[r²SCAN+U+V] orthorhombic Mn2PN3 (space group No. 36), element: Mn: mean Hubbard parameter U from r2SCAN linear-response calculations = 6.09 eV, mean linear-response V (metal–ligand, r2SCAN) = 0.73 eV
[r²SCAN] cubic Lu3InN4 (space group No. 221): calculated band gap E_g = 0.00 eV
[r²SCAN] tetragonal V5B2Sb (space group No. 140): formation enthalpy = -0.51 eV atom⁻¹
[r²SCAN] NaTl (space group Cmcm): density ρ = 6.42 g cm⁻³, decomposition energy (negative if stable) = 48 meV/atom, E_coh per atom = 1.70 eV atom⁻¹, D(E_F) = 0.47 per eV per atom
[r²SCAN+rVV10] orthorhombic KCuF4 (space group No. 62): formation enthalpy = -2.23 eV atom⁻¹
[r²SCAN+U+rVV10] monoclinic KLiMn2O4 (space group No. 12): volume per atom = 11.5 A^3/atom
[r²SCAN] Mn4Ni3Be5 (space group P-6m2): net magnetic moment μ = 0.00 μ_B/atom
[r²SCAN] orthorhombic BaMnON (space group No. 63): density ρ = 5.54 g cm⁻³, decomposition energy (negative if stable) = 85 meV/atom, E_coh per atom = 4.81 eV atom⁻¹
[HSE] cubic Rb2MgBeF6 (space group No. 225): calculated direct band gap = 9.79 eV
[r²SCAN+U] Rb2Ba2V3F12 (space group R-3m) (remark: the magnetic order is undecided): maximum local moment m_max = 2.19 μB, saturation magnetization = 0.00 T, min(E_non-FM) − E_FM = -112 meV per magnetic atom
[HSE] rhombohedral RbNaCu4P2 (space group No. 160): volume per atom = 25.0 A^3/atom
[HSE] orthorhombic CsCoO2 (space group No. 62): E_g^HSE06 = 2.85 eV
[r²SCAN] tetragonal KCrO2 (space group No. 122): maximum local moment m_max = 2.33 μB, saturation magnetization = 0.58 T, Fermi-level spin polarization magnitude = 100 %, min(E_non-FM) − E_FM = 39.5 meV per magnetic atom
[r²SCAN+U] tetragonal K2ZnMnF6 (space group No. 123): relative volume increase over the lattice with all potassium extracted = 44.0 %, average voltage for complete potassium deintercalation = 4.91 V, average K binding energy = 4.91 eV atom⁻¹, energy above the convex hull of competing phases for the host emptied of all potassium = 131 meV/atom, hull distance of the fully K-depleted structure = 131 meV/atom
[r²SCANh] monoclinic Mg4ZnO5 (space group No. 12): formation enthalpy = -2.71 eV atom⁻¹
[r²SCAN] cubic Tb3SnN (space group No. 221) (remark: 4f levels left out): calculated band gap E_g = 0.00 eV
[vdW-DF3-opt2] trigonal BeCl2 (space group No. 164): E_exfol = 16.5 meV/Å^2
[r²SCANh] tetragonal KLiZnCl4 (space group No. 82): net magnetic moment μ = 0.00 μ_B/atom
[r²SCAN] hexagonal Sc2CS (space group No. 194): net magnetic moment μ = 0.00 μ_B/atom
[HSE] tetragonal AgGaGeSe4 (space group No. 82): calculated direct band gap = 2.22 eV [measured: Ag0.5Ga0.5Ge0.5Se2 (alloy, I-42d): band gap = 1.86 eV]
[GGA-PBE] oP10-CrB4: calculated band gap E_g = 0.00 eV
[PBE+D3] Gd2CBr2 (space group P-3m1): volume per atom = 24.1 A^3/atom
[r²SCAN+rVV10] Rb2Si2O5 (space group P21/c): formation enthalpy = -2.75 eV atom⁻¹ [measured: Rb2Si2O5 (phase not stated): formation enthalpy = -589.3 kcal/mol (298 K)]
[PBEsol+DMFT at 600 K with a fixed double counting] Co7Ni3Ga4 (space group R3), double counting: fixed, kelvin: 600: spectral weight on magnetic ions normalised to the total at the poorer edge of the DMFT energy gap, assigned 0 if there is no gap or a broad band sets it = 0.0 %